SrCa3Sn2 (Pmc21, #26), p-type transport | HSE06+SOC | (PF/τ)_max (300 K) 4.5 ×10¹⁰ W/(m K² s) | (PF/τ)_max (600 K) 9.8 ×10¹⁰ W/(m K² s) | (PF/τ)_max (900 K) 14 ×10¹⁰ W/(m K² s)
NbO2 (P2/c), holes | r2SCAN+SOC (remark: The undoped crystal's own electrons and holes change the coefficient by 10 μV/K or more up to 10²¹ per cm³ at 300 K, up to 10²¹ at 600 K and up to 10²¹ at 900 K, and the second set's often at heavier doping and lower temperature too. Those values, of which some even have their sign reversed, hang on the overlap, and on giving electrons and holes the same relaxation time. r2SCAN can close a real gap) | Seebeck coefficient S at T = 600 K and doping concentration 1e+18 cm⁻³ 1 uV/K | Seebeck coefficient S at T = 600 K and doping concentration 1e+19 cm⁻³ 2 uV/K | Seebeck coefficient S at T = 600 K and doping concentration 1e+20 cm⁻³ 3 uV/K | Seebeck coefficient S at T = 600 K and doping concentration 1e+21 cm⁻³ 15 uV/K
ScAsO3 (R3m) | DFT (r2SCAN) (remark: signs depend on the cell's orientation) | ionic Pockels tensor component r33^ion -3.96 pm/V | ionic Pockels tensor component r22^ion -3.52 pm/V | ionic Pockels tensor component r13^ion 0.54 pm/V | ionic Pockels tensor component r51^ion 0.43 pm/V
AgAlTeSe (I212121, #24) | r2SCAN+rVV10 | cV(298 K) 0.273 kJ/(kg K)
AgAlSeS (Cc), at 300 K | DFT (r2SCAN) | median free path of the heat carriers 8.1 nm | median vg of heat-carrying phonons 1.6 km/s | median lifetime of heat-carrying phonons 5.5 ps
HoBi2O4Br (P4/mmm), electrons | r2SCAN+SOC | Seebeck coefficient S at T = 300 K and doping concentration 1e+18 cm⁻³ -340 uV/K | Seebeck coefficient S at T = 300 K and doping concentration 1e+19 cm⁻³ -158 uV/K | Seebeck coefficient S at T = 300 K and doping concentration 1e+20 cm⁻³ -45 uV/K
DyRh3C (Pm-3m, #221), negative charge carriers (e⁻) | hybrid DFT (HSE06) | Seebeck coefficient S at T = 900 K and doping concentration 1e+18 cm⁻³ -6 uV/K | Seebeck coefficient S at T = 900 K and doping concentration 1e+19 cm⁻³ -6 uV/K | Seebeck coefficient S at T = 900 K and doping concentration 1e+20 cm⁻³ -9 uV/K | Seebeck coefficient S at T = 900 K and doping concentration 1e+21 cm⁻³ -22 uV/K
Y2CdS4 thiospinel | r2SCAN+rVV10 | rms atomic displacement of yttrium per Cartesian direction at 298 K 0.099 Å | rms atomic displacement of cadmium per Cartesian direction at 298 K 0.109 Å | rms atomic displacement of sulfur per Cartesian direction at 298 K 0.100 Å
Cu2(PO4)F (C2/c, #15) | DFT (r2SCAN) | Δa/a0 in percent at a ΔV/V0 of 1% 0.27 | per cent change in b-axis length for a unit-cell volume change of 1 per cent 0.25 | percentage change in lattice constant c for a volume change of 1% 0.43
Sn2TeSe6 (C2/m), holes | r2SCAN+SOC (remark: The undoped crystal's own electrons and holes change the coefficient by 10 μV/K or more up to 10¹⁹ per cm³ at 600 K and up to 10²⁰ at 900 K, and the second set's often at heavier doping and lower temperature too. Those values, of which some even have their sign reversed, hang on the gap, and on giving electrons and holes the same relaxation time. r2SCAN usually makes a gap too narrow. HSE06 gives these bands a gap of 0.58 eV) | Seebeck coefficient S at T = 900 K and doping concentration 1e+18 cm⁻³ -52 uV/K | Seebeck coefficient S at T = 900 K and doping concentration 1e+19 cm⁻³ 24 uV/K | Seebeck coefficient S at T = 900 K and doping concentration 1e+20 cm⁻³ 232 uV/K | Seebeck coefficient S at T = 900 K and doping concentration 1e+21 cm⁻³ 89 uV/K
Cu3VTeS3 (R3m, #160), at 600 K | DFT (r2SCAN) | median free path of the heat carriers 50 nm | median vg of heat-carrying phonons 2.1 km/s | median lifetime of heat-carrying phonons 22 ps
Y2RhSbO7 (Imma, #74), at 600 K | DFT (r2SCAN) | phonon thermal conductivity 4.1 W/(m·K) | isotopically pure κph 4.1 W/(m·K) | lattice thermal conductivity at a grain size of 100 nm 2.9 W/(m·K) | lattice thermal diffusivity 1.3 mm²/s | constant-volume heat capacity 3.14 MJ/(m³ K) | anharmonic phonon line width in % of frequency (heat-capacity-weighted average) 4.7
MgTiNi2Sb2 (I-42d, #122) | DFT (r2SCAN) | root mean square atomic displacement (Sb, ∥ c, 298 K) 0.066 Å | rms displacement of Sb perpendicular to c at 298 K 0.065 Å
NiO (Fm-3m) | PBEsol+U (remark: without LO-TO splitting) | ω_max(Γ) 384 1/cm [lab value: highest zone-centre phonon 399 cm⁻¹ (at room temperature, by infrared reflectivity, on a single crystal)]
Zn2SnSe4 (I-4, #82) | r2SCAN+rVV10 and r2SCAN | effective LO phonon energy ħω_LO 25 meV
Sr3MnAs3 (Pnma, #62) | r2SCAN+rVV10 | mean on-site interatomic force constant (IFC) for Sr 70 N/m | mean on-site interatomic force constant (IFC) for Mn 101 N/m | mean on-site interatomic force constant (IFC) for As 82 N/m
YMoN3 (P21/m, #11), p-type transport | HSE06+SOC | Seebeck coefficient S at T = 300 K and doping concentration 1e+18 cm⁻³ 606 uV/K | Seebeck coefficient S at T = 300 K and doping concentration 1e+19 cm⁻³ 409 uV/K | Seebeck coefficient S at T = 300 K and doping concentration 1e+20 cm⁻³ 222 uV/K | Seebeck coefficient S at T = 300 K and doping concentration 1e+21 cm⁻³ 90 uV/K
PrZn2 (Imma, #74) | DFT (r2SCAN) | rms atomic displacement of praseodymium per Cartesian direction at 0 K 0.040 Å | rms atomic displacement of zinc per Cartesian direction at 0 K 0.049 Å
Sr4AlRuO8 (Cmmm, #65) | DFT (r2SCAN) | rms atomic displacement of strontium per Cartesian direction at 0 K 0.038 Å | rms atomic displacement of aluminum per Cartesian direction at 0 K 0.043 Å | rms atomic displacement of ruthenium per Cartesian direction at 0 K 0.029 Å | rms atomic displacement of oxygen per Cartesian direction at 0 K 0.057 Å
CoAs2O4 (P42/m, #84), at 300 K | r2SCAN+U | κ_lat (a axis) 4.2 W/(m·K) | lattice thermal conductivity along the b axis 4.2 W/(m·K) | κph ∥ c 7.8 W/(m·K)
TmNiGe3 (Cmmm, #65) | DFT (r2SCAN) | superconducting Tc at mu* = 0.10 in the absence of 4f moments 1.5 K | superconducting Tc at mu* = 0.16 in the absence of 4f moments 0.47 K
KNb3O8 (Cmcm), at 300 K | DFT (r2SCAN) | κ_lat (a axis) 5.2 W/(m·K) | lattice thermal conductivity along the b axis 1.1 W/(m·K) | κph ∥ c 2.1 W/(m·K)
Ba2MgP2 (Cmc21, #36), negative charge carriers (e⁻) | r2SCAN+SOC | (PF/τ)_max (300 K) 5.3 ×10¹⁰ W/(m K² s) | (PF/τ)_max (600 K) 18 ×10¹⁰ W/(m K² s) | (PF/τ)_max (900 K) 33 ×10¹⁰ W/(m K² s)
Ba2MnZrSe5 (Cmc21, #36), at 600 K | r2SCAN+rVV10 | median group speed of heat-carrying modes in the direction of best heat conduction 1.4 km/s | κ-weighted median phonon lifetime for transport along the most conductive direction 3.6 ps